r2SCAN predicts that CaLaAlGeO6 in R3 has a theoretical bandgap energy of 4.6 eV. r2SCAN predicts that Zr4O6(OH)4·H2O in C2/c has a theoretical bandgap energy of 4.5 eV. DD-r2SCANH with spin-orbit coupling gives Cd3SF4 in R-3m a theoretical bandgap energy of 3.1 eV. HSE06 predicts that Sr7AuTa32O88 in C2 has a theoretical bandgap energy of 2.1 eV. r2SCAN+rVV10 predicts that As2Te3 (arsenic(III) telluride) in R-3c (ISPIN = 1) has a theoretical bandgap energy of 0.4 eV. When As2Te3 (amorphous) is measured, the optical gap is 0.83 eV (298 K, from (αħω)^1/2 extrapolation). HSE06 predicts that BaSb2Te4 in Pnma has a theoretical bandgap energy of 0.6 eV. r2SCANh gives YInO3 in Pnma (no spin) a theoretical bandgap energy of 4.3 eV. As measured, YInO3 (P63cm) has a band gap of 3.8 eV (powder, diffuse reflectance edge). GW (G0W0 from r2SCAN) gives B10O9N4 in P-6 (start: r²SCAN) a theoretical bandgap energy of 7.2 eV. DD-r2SCANH predicts that SiC (carborundum) in Pnnm has a theoretical bandgap energy of 3.6 eV. In the lab, SiC (6H) shows a band gap of 3.0 eV (indirect, approximate). HSE06 predicts that Ba2HoBiO6 in R-3 (remark: 4f levels left out) has a theoretical bandgap energy of 3.7 eV. HSE06 predicts that Be4SeS3 in P63mc has a theoretical bandgap energy of 4.4 eV. HSE06 predicts that Ba3SrTe2Se2 in R-3m has a theoretical bandgap energy of 2.3 eV. HSE06 predicts that Cu4Ga3AlTe8 in P-4 has a theoretical bandgap energy of 1.1 eV. In experiments on CuAl0.25Ga0.75Te2 (alloy, I-42d), the band gap is 1.34 eV (nanostructure). HSE06 predicts that Ca7Mg2Sb2Te6 in R-3m has a theoretical bandgap energy of 0.8 eV. r2SCAN+rVV10 gives MgCdSi2As4 in I-4 a theoretical bandgap energy of 1.5 eV. HSEsol gives In4SnS4 in Pa-3 a theoretical bandgap energy of 2.2 eV.